DFT results

1. YSc2Ir3(110) surface (P4/mmm, #123), 9.1 Å film: r2SCAN E_surf 1.79 J/m²
2. CaWO4 (C2/c, #15), lutetium dopant on a calcium site, 1 in 4: HSE06 substitutional energy 0.31 eV
3. YSc4(110) surface (I4/mmm, #139), 9.3 Å film: HISS (remark: doubtful: it includes the strain energy of another functional's geometry) E_surf 1.07 J/m²
4. MgSc4Al5(110) surface (P4/mmm, #123), 6.7 Å film: LDA computed bandgap 0.00 eV
5. CuPtSb (F-43m, #216): PBEsol ΔH_f -0.19 eV/atom
6. BaPt3 (R-3m, #166): HSE06 (remark: doubtful: it includes the strain energy of another functional's geometry) ΔH_f -0.73 eV/atom
7. Ti3IrCo2(101) surface (P4/mmm, #123), 8.4 Å film: r2SCAN (remark: doubtful) workfunction 4.03 eV
8. SrIr5Zn7 (C2, #5), neutral zinc-site vacancy (next to 4 Ir, 1 Sr and 5 Zn), 26-atom cell, from the pure elements: PBEsol energy of formation 1.37 eV
9. PdCuZnAl (F-43m, #216): PBEsol computed bandgap 0.00 eV
10. Li2CdSiS4 (I-4), V substituting for Si, 1 in 4: HISS (remark: doubtful) computed max. energy gap near E_F 2.717 eV [observed: undoped Li2CdSiS4 (Pmn21): band gap = 3.76 eV]
11. CsCrSe2(11-20) surface (R-3m, #166), 3.9 Å film: HSE06 magnetic moment 0.75 μB per atom
12. Ca2MgAsSb (Cmc21, #36), sodium dopant on a calcium site (9-fold site), 1 in 12: r²SCAN+rVV10 substitutional energy 1.97 eV
13. Mg6AuZn (C2/m, #12), cadmium dopant on a gold site, 1 in 4: PBEsol average DOS within approximately ±0.4 eV of the Fermi level 0.356 states/eV per atom
14. PdAl2 (Fm-3m): r²SCAN-L average DOS within approximately ±0.4 eV of the Fermi level 0.390 states/eV per atom
15. Co3Ru3Ge2Si (P-62m, #189): PBEsol ΔH_f -0.15 eV/atom
16. A15 Nb3Au, calcium dopant on a gold site, 1 in 8: r2SCAN average DOS within approximately ±0.4 eV of the Fermi level 1.108 states/eV per atom
17. Ca2Ag (I4/mmm, #139): MACE-MPA-0 (machine-learned potential) incompressibility 24 GPa
18. Ru5Rh (P-6m2, #187), neutral nitrogen at an interstitial site, 54-atom cell, Rh-rich: N12 (remark: doubtful: it includes the strain energy of another functional's geometry) energy of formation 1.98 eV
19. MoAl(100) surface (P4/nmm, #129), 8.0 Å film: SOGGA workfunction 4.12 eV
20. Cu2Al3 (Fmmm, #69): r2SCAN density ρ 5.016 g/cm3, average distance from each atom to its closest neighbor 2.605 Å, mean interatomic distance between copper and its 8 nearest neighbouring atoms 2.606 Å
21. SrCa2Pd2 (P4/mbm, #127): HSE06 average DOS within approximately ±0.4 eV of the Fermi level 0.367 states/eV per atom
22. Nb12InSb3 (Pmmm), neutral C interstitial, 32-atom cell, from the pure elements: r²SCAN+SOC (remark: doubtful: it includes the strain energy of another functional's geometry) energy of formation 1.49 eV
23. Sc3TiIr4 (P4/mmm), (110) surface, 8.7 Å film: HSE06 average DOS within approximately ±0.2 eV of the Fermi level 0.469 states/eV per atom
24. 2H-WTe2 (P63/mmc), sheet, 2 layers: PBE0@PBE computed bandgap 2.13 eV [observed: WTe2 (1T', 6-layer polytype): band gap = 0.06 eV (quantum spin Hall monolayer on bilayer graphene/6H-SiC, scanning tunneling spectroscopy)]
25. Pt8Ag (I4/mmm), (100) surface, 10.1 Å film: r2SCAN E_surf 2.01 J/m²
26. Ga4AlN2P3(11-20) surface (R3m, #160), 3.6 Å film: HSE12s computed E_g (direct) 3.237 eV
27. W2IrRh(100) surface (I4/mmm, #139), 5.8 Å film: BLYP workfunction 4.03 eV
28. HfSnPtSe6 (Cm), sheet, 2 layers: r²SCAN+D3(BJ)-ATM computed E_g (direct) 1.340 eV
29. UCuSb2 (P4/nmm): r2SCAN average volume per atom 23.1 A^3/atom
30. SrGa5(11-20) surface (P6/mmm, #191), 9.1 Å film: r2SCAN (remark: doubtful) average DOS within approximately ±0.2 eV of the Fermi level 0.472 states/eV per atom
31. LaPtPdIn(11-20) surface (P-6m2, #187), 11.5 Å film: SCAN+rVV10 (remark: doubtful: it includes the strain energy of another functional's geometry) E_surf 1.28 J/m²
32. CrRh2 (I4/mmm), (110) surface, 9.4 Å film: r2SCAN workfunction 4.74 eV